First-principles data

Ge1 Ni2 Si1, (001) surface slab, roughly 12 angstroms thick, using the ordered phase's crystallographic axes, outermost germanium atoms replaced by hafnium | r²SCAN | electron work function 3.41 eV
Si2 Ta1 Ti1, (010) surface slab, roughly 10 angstroms thick, using the ordered phase's crystallographic axes, outermost tantalum atoms replaced by niobium | LDA | electron work function 4.28 eV
Cu1 Se2 [Pnnm], (010) slab, thickness t = 9.2 Å | GGA-PBE | electron work function 5.07 eV
FeB-type TiSi, (001) slab, thickness t = 12.5 Å | WC | electron work function 4.10 eV
Mo3 N2 Ti1 [Imm2], (100) slab, thickness t = 4.2 Å | GGA-PBE | electron work function 3.59 eV
Ge1 Pd4 Si1 [C2/m], (100) slab, thickness t = 6.6 Å | GGA-PBEsol | electron work function 4.45 eV
fluorite-type TiH2, (110) slab, thickness t = 13.9 Å | AM05 | electron work function 2.70 eV
Ba1 Ni1 S2 [P4/nmm], (001) slab, thickness t = 8.8 Å | GGA-PBEsol | electron work function 4.02 eV
Cu2Sb-type MnAlGe [P4/nmm], (100) surface, 5.8 Å film | GGA-PBEsol | electron work function 4.65 eV
Te2 Zr1, two-dimensional (2D) nanosheet | GGA-PBEsol | electron work function 4.95 eV
As1 Nb1 Si1, (100) surface slab, roughly 10 Å in thickness, outermost As sites occupied by Sn | r²SCAN | electron work function 4.45 eV
half-Heusler MgCuBi [F-43m], (110) slab, thickness t = 11.2 Å | GGA-PBEsol | electron work function 4.11 eV
AgCoAl [I4mm], (100) surface, 4.3 Å film | r²SCAN | electron work function 3.96 eV
scheelite-type YCrO4, (001) slab, thickness t = 5.6 Å | GGA-PBEsol | electron work function 4.86 eV
Ca1 Cd1 Zn1 [Ima2], (010) slab, thickness t = 4.0 Å | GGA-PBE | electron work function 2.73 eV
Pd3 Zn1 [P63/mmc], (0001) slab, thickness t = 6.8 Å | GGA-PBE | electron work function 4.95 eV
Ge1 Se4 Sn1 [P2/m], two-dimensional (2D) nanosheet, 2-layer slab | PBE+D3(BJ) (remark: doubtful) | electron work function 5.68 eV
C1 N1 Nb2 [Imm2], (100) slab, thickness t = 9.0 Å | GGA-PBEsol | electron work function 3.61 eV
N4 Nb1 Ti3 [P4/mmm], (110) slab, thickness t = 8.6 Å | GGA-PBEsol | electron work function 2.90 eV
covellite CuS [P63/mmc], (0001) surface, 13.7 Å film | GGA-PBE | electron work function 3.75 eV
hcp Zn, (0001) slab, thickness t = 21.6 Å | GGA-PBEsol | electron work function 4.25 eV; vs experimental value: work function = 4.4 eV (single crystal, (0001) face, photoemission)
Hf3 S1 Se3 Te2 [Cm], two-dimensional (2D) nanosheet, 1 monolayer | LDA | electron work function 5.28 eV
Al1 Au1 Ga1 [F-43m], (110) slab, thickness t = 6.4 Å | r2SCAN+D3(BJ) | electron work function 4.62 eV
Ge2 Hf1 Ti1 [Amm2], (010) slab, thickness t = 7.6 Å | GGA-PBEsol | electron work function 3.92 eV